BaRu3Cu2 (P6/mmm) / MACE-MPA-0 (machine-learned potential) / polycrystalline shear modulus in the Voigt-Reuss-Hill approximation: 42.98 GPa / E_VRH: 114.2 GPa / C11: 151.5 GPa / C12: 91.03 GPa / C13: 84.47 GPa / C33: 177.2 GPa
monoclinic Hf4FeCuP2 (#6) / PET-OMat-S (machine-learned potential) / polycrystalline shear modulus in the Voigt-Reuss-Hill approximation: 75.70 GPa / E_VRH: 195.4 GPa / Poisson's ratio (Voigt–Reuss–Hill average): 0.291 / longitudinal sound velocity vl (polycrystalline): 4.769 km s⁻¹ / polycrystalline transverse sound velocity: 2.590 km s⁻¹ / ΘD (elastic): 338.1 K
tetragonal Ba3GeO4 (#123) / MACE-MPA-0 (machine-learned potential) / polycrystalline shear modulus in the Voigt-Reuss-Hill approximation: 33.21 GPa / E_VRH: 84.34 GPa / C11: 114.9 GPa / C12: 50.68 GPa / C13: 33.29 GPa / C33: 92.19 GPa
PbLiSeF (P4/nmm) / PET-MAD-S 1.6 (machine-learned potential) / polycrystalline shear modulus in the Voigt-Reuss-Hill approximation: 20.06 GPa / E_VRH: 52.87 GPa / C11: 91.55 GPa / C12: 28.03 GPa / C13: 33.96 GPa / C33: 64.83 GPa
hexagonal Mn3Ir (#194), at 2 gigapascals / SevenNet-l3i5 (machine-learned potential) / polycrystalline shear modulus in the Voigt-Reuss-Hill approximation: 69.06 GPa / E_VRH: 193.5 GPa / C11: 411.3 GPa / C12: 311.4 GPa / C13: 257.7 GPa / C33: 451.7 GPa
InHO (P-1) / rev-vdW-DF2 / polycrystalline shear modulus in the Voigt-Reuss-Hill approximation: 12.04 GPa / E_VRH: 31.40 GPa / Poisson's ratio (Voigt–Reuss–Hill average): 0.304
ZrPt3Ge2Si2 (Pm) / MACE-MPA-0 (machine-learned potential) / polycrystalline shear modulus in the Voigt-Reuss-Hill approximation: 32.07 GPa / E_VRH: 88.60 GPa / Poisson's ratio (Voigt–Reuss–Hill average): 0.382 / longitudinal sound velocity vl (polycrystalline): 3.918 km s⁻¹ / polycrystalline transverse sound velocity: 1.714 km s⁻¹ / ΘD (elastic): 225.5 K
orthorhombic ordered In0.2Al0.8P0.8As0.2 (#44) / r2SCAN meta-GGA / polycrystalline shear modulus in the Voigt-Reuss-Hill approximation: 46.03 GPa / E_VRH: 116.7 GPa / Poisson's ratio (Voigt–Reuss–Hill average): 0.267 / Vickers hardness predicted by an empirical model: 6.950 GPa / longitudinal sound velocity vl (polycrystalline): 6.731 km s⁻¹
rhombohedral CaNiF6 (#148) / PET-OMAD-S (machine-learned potential) / polycrystalline shear modulus in the Voigt-Reuss-Hill approximation: 16.59 GPa / E_VRH: 39.25 GPa / C11: 38.93 GPa / C12: -1.77 GPa / C13: 18.71 GPa / C33: 55.41 GPa
orthorhombic BiPTe (#62) / PET-MAD-S 1.6 (machine-learned potential) / polycrystalline shear modulus in the Voigt-Reuss-Hill approximation: 18.33 GPa / E_VRH: 44.24 GPa / Poisson's ratio (Voigt–Reuss–Hill average): 0.207 / longitudinal sound velocity vl (polycrystalline): 2.684 km s⁻¹ / polycrystalline transverse sound velocity: 1.632 km s⁻¹ / ΘD (elastic): 173.6 K
tetragonal HfFePtSi2 (#119), using the HfFeNiSi2 cell parameters / PET-OMat-S (machine-learned potential) / polycrystalline shear modulus in the Voigt-Reuss-Hill approximation: 108.6 GPa / E_VRH: 288.3 GPa / C11: 363.1 GPa / C12: 256.4 GPa / C13: 203.9 GPa / C33: 458.6 GPa
LiHfIrSn (F-43m) / PET-OMat-S (machine-learned potential) / polycrystalline shear modulus in the Voigt-Reuss-Hill approximation: 73.45 GPa / E_VRH: 188.4 GPa / C11: 207.2 GPa / C12: 112.8 GPa / C44: 98.85 GPa / Poisson's ratio (Voigt–Reuss–Hill average): 0.282
Cr5Mo4Fe (P4/mmm) / SevenNet-l3i5 (machine-learned potential) / polycrystalline shear modulus in the Voigt-Reuss-Hill approximation: 60.79 GPa / E_VRH: 166.7 GPa / C11: 282.4 GPa / C12: 180.7 GPa / C13: 180.4 GPa / C33: 297.0 GPa
tetragonal VNi2Ga (#123) / MACE-MPA-0 (machine-learned potential) / polycrystalline shear modulus in the Voigt-Reuss-Hill approximation: 64.99 GPa / E_VRH: 172.5 GPa / C11: 226.9 GPa / C12: 121.4 GPa / C13: 143.8 GPa / C33: 224.9 GPa
tetragonal SnPtO4 (#109) / MACE-MPA-0 (machine-learned potential) / polycrystalline shear modulus in the Voigt-Reuss-Hill approximation: 69.99 GPa / E_VRH: 185.3 GPa / C11: 318.0 GPa / C12: 31.30 GPa / C13: 134.7 GPa / C33: 391.3 GPa
hexagonal tungsten monocarbide (#194) / PET-MAD-S 1.6 (machine-learned potential) / polycrystalline shear modulus in the Voigt-Reuss-Hill approximation: 273.8 GPa / E_VRH: 656.4 GPa / relative energy E_rel vs. the WC-type polymorph: 230.0 meV atom⁻¹ / Poisson's ratio (Voigt–Reuss–Hill average): 0.199 / longitudinal sound velocity vl (polycrystalline): 6.865 km s⁻¹ / polycrystalline transverse sound velocity: 4.210 km s⁻¹ [observed: WC (P-6m2): shear modulus = 262 GPa (298 K), Young's modulus = 710 GPa, longitudinal speed of sound = 7.18 km/s (ceramic, 98.5% dense, sound velocity measurement), transverse speed of sound = 4.18 km/s (ultrasonic); WC (hexagonal, P-6m2): Poisson's ratio = 0.22]
Be6CdHgTe8 (F-43m) / MACE-MPA-0 (machine-learned potential) / polycrystalline shear modulus in the Voigt-Reuss-Hill approximation: 30.64 GPa / E_VRH: 78.75 GPa / C11: 89.08 GPa / C12: 47.02 GPa / C44: 39.44 GPa / Poisson's ratio (Voigt–Reuss–Hill average): 0.285
orthorhombic ReFe2Si3 (#65) / PET-OMat-S (machine-learned potential) / polycrystalline shear modulus in the Voigt-Reuss-Hill approximation: 77.34 GPa / E_VRH: 201.3 GPa / Poisson's ratio (Voigt–Reuss–Hill average): 0.301 / longitudinal sound velocity vl (polycrystalline): 6.070 km s⁻¹ / polycrystalline transverse sound velocity: 3.237 km s⁻¹ / ΘD (elastic): 443.3 K
orthorhombic ordered In0.4Al0.6P0.8Sb0.2 (#44), using the In2Al3As4Sb cell parameters / r2SCAN meta-GGA / polycrystalline shear modulus in the Voigt-Reuss-Hill approximation: 37.96 GPa / E_VRH: 90.56 GPa / Poisson's ratio (Voigt–Reuss–Hill average): 0.193 / longitudinal sound velocity vl (polycrystalline): 5.328 km s⁻¹ / polycrystalline transverse sound velocity: 3.286 km s⁻¹
Hf8NiCu3 (P4/mmm) / PET-OMat-S (machine-learned potential) / polycrystalline shear modulus in the Voigt-Reuss-Hill approximation: 50.75 GPa / E_VRH: 133.5 GPa / C11: 189.9 GPa / C12: 71.59 GPa / C13: 98.48 GPa / C33: 164.8 GPa
SrGaAlS4 (P4/nbm) / PET-OMat-S (machine-learned potential) / polycrystalline shear modulus in the Voigt-Reuss-Hill approximation: 20.12 GPa / E_VRH: 50.32 GPa / C11: 53.99 GPa / C12: 20.33 GPa / C13: 14.56 GPa / C33: 104.6 GPa
orthorhombic CaLi4P2 (#65) / PET-MAD-S 1.6 (machine-learned potential) / polycrystalline shear modulus in the Voigt-Reuss-Hill approximation: 26.35 GPa / E_VRH: 62.99 GPa / Poisson's ratio (Voigt–Reuss–Hill average): 0.195 / longitudinal sound velocity vl (polycrystalline): 6.436 km s⁻¹ / polycrystalline transverse sound velocity: 3.962 km s⁻¹ / ΘD (elastic): 493.5 K
tetragonal Na2H4InO4Cl (#129) / MACE-MPA-0+D3(BJ) (machine-learned potential) / polycrystalline shear modulus in the Voigt-Reuss-Hill approximation: 10.72 GPa / E_VRH: 28.63 GPa / C11: 35.99 GPa / C12: 23.36 GPa / C13: 25.68 GPa / C33: 41.82 GPa
rhombohedral BaAl2GeO6 (#148) / SevenNet-l3i5 (machine-learned potential) / polycrystalline shear modulus in the Voigt-Reuss-Hill approximation: 50.77 GPa / E_VRH: 131.4 GPa / C11: 269.6 GPa / C12: 82.12 GPa / C13: 27.42 GPa / C33: 178.6 GPa